Computed values

## C$_8$H$_6$N$_2$O$_2$Te$_4$ in P$\bar{1}$, No. 2, at 1.5 gigapascals
rVV10 results
volume per atom: 13.3 Å³/atom

## CrRb$_3$Se$_4$ in I$\bar{4}$3m, No. 217
PBEsol results
D(E) averaged from about 0.2 eV below to about 0.2 eV above E$_F$: 0.520 states/eV per atom
spin polarisation in the vicinity of the Fermi level: 99.99 %
largest atomic spin magnetic moment: 1.115 μ_B

## HfPt2Se5Te in P3m1, +0.75% biaxial strain in the (0001) plane
r2SCAN+rVV10 results
ε$_{zz}$ (z normal to the (0001) plane): -1.100 %

## MnHfSe$_4$ in C2/m, No. 12
optPBE-vdW results
ΔE$_f$: -0.88 eV atom⁻¹

## SnCuNi$_2$ in P4/mmm, No. 123
HSE06 results
D(E) averaged from about 0.2 eV below to about 0.2 eV above E$_F$: 0.313 states/eV per atom
Fermi velocity averaged over the Fermi surface: 8.001 10⁵ m/s

## Tl$_2$SrSe$_2$O$_8$ in R$\bar{3}$m, No. 166
PBEsol results
elastic constant C$_{33}$: 52.02 GPa
elastic constant C$_{44}$: 11.34 GPa
VRH Poisson's ratio: 0.413
longitudinal sound velocity v$_l$ (polycrystalline): 2.683 km/s
isotropic aggregate V$_S$: 1.032 km/s
Debye temperature from elastic constants: 138.0 K

## Pt$_8$Co$_2$MnFe in P$\bar{3}$1m, No. 162, lattice fixed to that of FeMnCo$_2$Ni$_8$
PBEsol results
theoretical E$_g$: 0.00 eV

## Sn$_2$Cd$_2$Sr in P2$_1$/m, No. 11, lattice fixed to that of SrZn$_2$Sn$_2$
r2SCAN results
mean NN distance: 2.820 Å
avg. 1NN shell distance (Cd site): 2.812 Å

## In$_7$NP$_6$ in I$\bar{4}$m2, No. 119
HLE17 results
theoretical minimum direct band gap: 0.550 eV

## Al$_4$In$_2$N$_5$As in P3m1, No. 156, lattice fixed to that of Ga$_2$Al$_4$N$_5$As
PBEsol results
D(E) averaged from about 0.4 eV below to about 0.4 eV above E$_F$: 0.136 states/eV per atom

## B2 VRu in Pm-3m, at 12 GPa
HSE06 results
volume per atom: 12.6 Å³/atom
expt.: VRu (Pm-3m) at ambient pressure: volume 13.50 Å³/atom (diffraction)

## C$_2$H$_2$N$_2$O in Pnma, No. 62
rVV10 results
remark: doubtful
conduction-band effective mass: 4.51 m_e

## vacancy-ordered double perovskite rubidium hexachlorostannate in Fm$\bar{3}$m, No. 225
r2SCAN results
calculated density: 3.186 g cm⁻³
mean NN distance: 2.702 Å
length of lattice vector a: 10.16 Å
average distance from the Rb site to its 12 nearest neighbors: 3.592 Å
expt.: a = 10.12 Å (K2PtCl6 type (J11))

## In$_4$Cu$_2$Ag in R$\bar{3}$m, No. 166
PET-OMat-S (machine-learned potential) results
remark: without LO-TO splitting
ω$_{max}$(Γ): 169 cm-1

## AlWZr$_2$ in P4/mmm, No. 123
optPBE-vdW results
lowest zone-center optical phonon frequency (negative if imaginary): 128.0 cm-1

## AlMg$_2$SbN$_4$ in Pmn2$_1$, No. 31, +0.75% [001] uniaxial strain
r2SCAN results
conduction-band effective mass: 0.25 m_e